| Compound | Space group | System | Theory | Result | experiment |
|---|---|---|---|---|---|
| trigonal ThAlSiC2 | P3m1, no. 156 | wavelength: 633, thickness: 10 | r2SCAN, from the optical spectrum | plasma frequency of the conduction electrons 4.81 eV | - |
| trigonal thallium pyrovanadate (Tl4V2O7) | P-3m1, no. 164 | - | r2SCAN+rVV10 | effective hole mass mh* along the direction of largest mass 1.21 m₀; energy separation between the highest and second-highest valence bands at the VBM k-point 0.95 eV; minimum interband spacing to the next-higher band over near-edge electron states 0.00 eV; minimum splitting between the top two valence bands near the VBM 0.86 eV; magnitude of the exchange splitting of the conduction band edge 0.00 eV; energy separation between the VBM and the opposite-spin valence band edge 0.00 eV | - |
| tetragonal molybdenum monophosphide (MoP) | I4_1md, no. 109 | - | DFT (r2SCAN) | calculated VBM–CBM gap 0.0 eV | MoP (P-6m2): band gap = 0 eV (a metal, no gap) |
| tetragonal LaTeCl | P4/nmm, no. 129 | start: r²SCAN | GW (G₀W₀@r2SCAN) | calculated VBM–CBM gap 1.6 eV | - |